Calculated properties

FePt2, (10-10) film, about 15 Å thick | DFT-HSE06 | calculated electronic band gap: 0.00 eV
Ba2NiO4 (barium nickel oxide) (I4/mmm) | OFR2 | calculated electronic band gap: 0.00 eV
Pt2GeSi (Pmc21) | HISS | calculated electronic band gap: 0.00 eV
SrPd2ZnAl intermetallic (I-4m2) | DFT-HSE06 | calculated electronic band gap: 0.00 eV
LaPdSb2, (100) film, about 9 Å thick, with As for the outermost Sb | optPBE-vdW | calculated electronic band gap: 0.00 eV
yttrium scandate (R-3) | DFT-HSE06 | calculated electronic band gap: 6.23 eV; vs expt.: YScO3 (phase not stated): band gap 5.8 eV (film, co-sputtered on Ge)
Bi2SbTe4 (Imma) | MVS | calculated electronic band gap: 0.00 eV
LaIrZn intermetallic (Pnma), (010) surface plane, slab thickness = 8.3 Å | HSE03 | calculated electronic band gap: 0.00 eV
BiInSe3 (bismuth indium selenide) (Pnma), (001) surface plane, slab thickness = 13.5 Å | DFT-r2SCAN | calculated electronic band gap: 1.55 eV; vs expt.: BiInSe3 (alloy, R-3m): band gap 0.85 eV (film, optical)
Mg2Zn3S4Se (Cm), (010) surface, 5.9 Å film | HISS+SOC | calculated electronic band gap: 4.11 eV
Sc2CuS (scandium copper sulfide) (Cmcm), (001) surface plane, slab thickness = 11.2 Å | DFT-HSE06 | calculated electronic band gap: 0.00 eV
Nb4VGa3 (I4/mcm) | DFT-HSE06 | calculated electronic band gap: 0.00 eV